* Ag₂Te₄O₁₁ in P1̄: r²SCANh formation energy from the elements -0.87 eV atom⁻¹
* AgCu₄Tb in F4̄3m: r2SCAN formation energy from the elements -0.24 eV atom⁻¹
* IrMg₂Si in P6₃/mmc: r2SCAN formation energy from the elements -0.64 eV atom⁻¹
* CuLi₇F₈ in Fm3̄m: r2SCAN formation energy from the elements -2.86 eV atom⁻¹
* Zn₉InC₁₀N₂₀ in P1: SCAN formation energy from the elements -0.10 eV atom⁻¹
* Hf3GeSe7 in P-3: r2SCAN formation energy from the elements -1.27 eV atom⁻¹
* SnNiCu₂ in Pmmn: r2SCAN formation energy from the elements -0.02 eV atom⁻¹ [experiment: SnNiCu2 (alloy, Fm-3m): formation enthalpy -56.39 kJ/mol (298 K, tin solution drop calorimetry)]
* Zr₂Y₂O₇ in Fd3̄m: r2SCAN formation energy from the elements -3.78 eV atom⁻¹ [experiment: Zr2Y2O7 (Fm-3m): formation enthalpy -985.18 kcal/mol (298 K)]
* BiLiO₃ in Pccn: r²SCAN+rVV10 formation energy from the elements -1.40 eV atom⁻¹
* Sn₄Co₃ in C2/m: r2SCAN formation energy from the elements 0.07 eV atom⁻¹
* Sr₃Ru₅O₁₇ in P1̄: r2SCAN formation energy from the elements -1.61 eV atom⁻¹
* Tl₂Hf₅Te₂ in I4/mmm: r²SCAN+rVV10 formation energy from the elements -0.34 eV atom⁻¹
* Bi₃SeBr₇ in P3m1: r2SCAN formation energy from the elements -0.78 eV atom⁻¹
* Zn₃Ni in I4/mmm: r2SCAN formation energy from the elements -0.17 eV atom⁻¹
* diamond-cubic Ge in Fd-3m: r²SCANh formation energy from the elements 0.00 eV atom⁻¹
* ordered MgTe₀.₂Se₀.₈ in R3̄m: r2SCAN formation energy from the elements -1.34 eV atom⁻¹
* GdNaCl₄ in P1̄: r2SCAN formation energy from the elements -2.44 eV atom⁻¹
* Ga₂Zn₂SbAsTe₂ in Pm: r²SCAN+rVV10 formation energy from the elements -0.39 eV atom⁻¹
* CaPd9Hg2 in I4/mmm: r2SCAN formation energy from the elements -0.28 eV atom⁻¹
* pyrochlore Hf₂Gd₂O₇: r2SCAN formation energy from the elements -3.82 eV atom⁻¹
* Ca12HgO13 in I4/m: r2SCAN formation energy from the elements -3.00 eV atom⁻¹
* Ga₂Ni₃GeSi₃ in Cm: r2SCAN formation energy from the elements -0.33 eV atom⁻¹
* Sn₂MgCa₂Li₂Te₆ in R3m: r2SCAN formation energy from the elements -1.08 eV atom⁻¹
* PdK₈I₆ in Fm3̄m: r²SCAN+rVV10 formation energy from the elements -1.28 eV atom⁻¹
* BiTh₂Se in R3̄m: r²SCAN+rVV10 formation energy from the elements -1.24 eV atom⁻¹
* ThLa₆CaC₁₀ in P2/m: PBEsol formation energy from the elements -0.13 eV atom⁻¹
* YZrNi2 in Amm2: r2SCAN formation energy from the elements -0.36 eV atom⁻¹
* Na6Ba2SrTe6 in Pnma: r²SCAN+rVV10 formation energy from the elements -1.35 eV atom⁻¹
* LaCl2F in I4/m: r²SCAN+rVV10 formation energy from the elements -3.42 eV atom⁻¹
* Hf₂NaTe₃ in P6̄m2: r2SCAN formation energy from the elements -0.83 eV atom⁻¹
* SnBeP₂ in Pna2₁: r²SCAN+rVV10 formation energy from the elements -0.29 eV atom⁻¹
* TiCaN₂ in Pmmn: r2SCAN formation energy from the elements -1.64 eV atom⁻¹